Computed values

With DFT (PBE), we obtain for the calcium tin oxide Ca2SnO4 (Pbam, orthorhombic) (-0.5% strain applied along the [001] axis) a unit-cell parameter a of 5.795 angstrom, a unit cell dimension b of 9.849 angstrom, a lattice parameter c of 3.286 angstrom, a density ρ of 4.655 g cm⁻³, a mean nearest-neighbour (NN) spacing of 2.178 angstrom and a shortest Sn–X distance (X in the first shell) of 2.058 angstrom. In the lab, Ca2SnO4 (Pbam) shows a = 5.754, b = 9.702, c = 3.266 Å (diffraction, on the paper's own axes).

Calculations on the hafnium platinum selenide HfPtSe4 (P2/m, monoclinic) with PBE+D3(BJ) yield a unit-cell parameter a of 5.894 angstrom, a unit cell dimension b of 3.741 angstrom, a lattice parameter c of 6.101 angstrom, a density ρ of 8.518 g cm⁻³, a mean nearest-neighbour (NN) spacing of 2.574 angstrom and a conventional-cell β of 92.27 degrees.